DFT results

compound, space group, system, experiment, method, remark, result
monoclinic InGa5TeSe5, Cm, "2D sheet, number of layers: 2", -, rVV10, -, theoretical minimum direct energy gap 0.936 eV
trigonal UCu2P2, P-3m1, -, -, DFT (r2SCAN), -, cell volume per atom 16.9 Å3/atom
orthorhombic CaAgSb (0 1 0) surface, Pnma, film 9.1 angstroms in thickness, -, DFT-PBEsol, -, surface energy γ 0.83 J m⁻²
Ti4VGe3, I4/mcm, -, -, DFT (LDA), -, DOS near EF (about ±0.4 eV) 0.905 states/eV per atom
rhombohedral YTi2Ni9, R-3m, -, -, SevenNet-l3i5 (machine-learned potential), -, formation enthalpy -0.41 eV atom⁻¹
cubic K2NbRuO6, Fm-3m, "neutral point defect V(K), 30 atoms per supercell", -, DFT (r2SCAN), -, DOS near EF (about ±0.4 eV) 0.462 states/eV per atom
trigonal In4N2PAs, P3m1, "neutral point defect V(In) (next to 4 N), supercell size: 32 atoms, reference: pure elements", -, DFT (r2SCAN), -, defect formation enthalpy ΔHf 4.63 eV
triclinic Ir4P3N5, P1, -, -, AM05, doubtful: it includes the strain energy of another functional's geometry, formation enthalpy -0.02 eV atom⁻¹
cubic gold, Fm-3m, -, "longitudinal speed of sound = 3240 m/s (293 K, hard-drawn), transverse speed of sound = 1.2 km/s (polycrystal, 295 K), Debye temperature = 170 K (fcc)", EAM (force field), -, longitudinal wave velocity of the polycrystalline aggregate 3.196 km s⁻¹; polycrystalline shear wave velocity 1.283 km s⁻¹; Debye temperature from elastic wave velocities 165.4 K
hexagonal Co3PdNi2, P-6m2, "neutral point defect Co(Pd), 54 atoms per supercell", -, BEEF-vdW, -, DOS near EF (about ±0.4 eV) 1.151 states/eV per atom; DOS spin polarization near EF -73.50 %; total spin magnetic moment of the cell 61.65 μB; largest single-site spin moment (m_max) 1.807 μB
trigonal Li9Mg2CoO3, P-3m1, -, -, PET-OMat-S (machine-learned potential), -, Debye temperature from elastic wave velocities 463.9 K
orthorhombic InGeI3 (1 1 0) surface, Cmcm, film 8.3 angstroms in thickness, -, DFT (LDA), -, VBM depth below vacuum 5.89 eV
monoclinic HgPb2Br4 (1 1 0) surface, C2/m, film 4.2 angstroms in thickness, -, hybrid DFT (HSE06), doubtful: it includes the strain energy of another functional's geometry, surface energy γ 0.08 J m⁻²
tetragonal Nb3Ru4Al (1 1 0) surface, P4/mmm, film 4.3 angstroms in thickness, -, HISS, -, DOS near EF (about ±0.2 eV) 0.653 states/eV per atom
tetragonal LaMn2BSi2, P4/mmm, "point defect Sn(Si), 1-in-8 replacement", -, DFT-PBEsol, -, ΔE_sub 1.05 eV
delafossite LaCuO2, R-3m, "point defect Pd(Cu), 1-in-8 replacement", -, HSE12, -, total spin magnetic moment of the cell 1 μB; largest single-site spin moment (m_max) 0.715 μB
orthorhombic Ge2SeTe, Pmc21, "2D sheet, 1L", -, MS2, doubtful: it includes the strain energy of another functional's geometry, formation enthalpy -0.03 eV atom⁻¹
RuSn4, Ccce, "(010) surface, 11.8 Å film", -, MS0, -, work function Φ 4.00 eV
monoclinic V2Pd2AgAu, C2, -, -, PBEsol+DMFT, -, theoretical bandgap 0.00 eV
orthorhombic Zn3In, Cmcm, -, -, hybrid DFT (HSE06), doubtful: it includes the strain energy of another functional's geometry, formation enthalpy 0.08 eV atom⁻¹
ScInO3, R3, "neutral In vacancy (site 2 of 2), 40-atom cell", -, WC, -, total spin magnetic moment of the cell 3 μB; largest single-site spin moment (m_max) 0.720 μB
triclinic YCuMo2O8, P-1, -, -, DFT-PBEsol, -, median energy of optical excitations 4.711 eV
monoclinic SnSi2, P2/m, "point defect As(Si) (site 2 of 4), 1-in-16 replacement", -, PET-OMat-S (machine-learned potential), -, ΔE_sub 0.06 eV
monoclinic Ti2Mo2Se7Te, Pm, -, -, r2SCAN+rVV10, -, DOS near EF (about ±0.4 eV) 0.571 states/eV per atom
kaliochalcite (KH3Cu2S2O10), -, "point defect Li(Cu), 1-in-4 replacement", -, DFT (r2SCAN), -, unit-cell edge length a 8.922 angstrom; b-axis lattice constant 6.226 angstrom; c-axis length 7.558 angstrom; ⟨d⟩ from the doped site to its 4 NNs 2.062 angstrom; ΔV_atom/V_atom -0.807 %
tetragonal Hf3Te2, I4/mmm, "point defect Sc(Hf) (10-fold site), 1-in-15 replacement", -, rVV10, -, DOS near EF (about ±0.4 eV) 0.688 states/eV per atom
Bi3SbO2S4, Cm, -, -, DFT-PBEsol, -, strong optical absorption onset E_onset at 10 μm⁻¹ 1.865 eV; reflectance R at λ = 589 nm 44.91 %; index of refraction at 589 nm 4.803; optical constant k at λ = 589 nm 1.096; index of refraction at 193 nm 1.174; optical constant k at λ = 193 nm 1.911
orthorhombic Zr2Ru2IrRh3, Fmmm, -, -, MACE-MPA-0 (machine-learned potential), -, formation enthalpy -0.51 eV atom⁻¹
VMo5Ge2, P-4m2, "neutral V-on-Mo antisite (next to 4 Ge, 8 Mo and 2 V), 32-atom cell, from the pure elements", -, DFT (r2SCAN), -, defect formation enthalpy ΔHf -0.59 eV
monoclinic Ti2PdNiSi4, Pm, -, -, HISS, -, DOS near EF (about ±0.4 eV) 0.280 states/eV per atom
trigonal K2MgCoH6 (11-20) surface, P-3m1, film 5.7 angstroms in thickness, -, SG4, -, DOS near EF (about ±0.2 eV) 0.451 states/eV per atom
orthorhombic HfCoGe (1 0 0) surface, Pnma, film 6.4 angstroms in thickness, -, DFT-PBEsol, -, surface energy γ 2.37 J m⁻²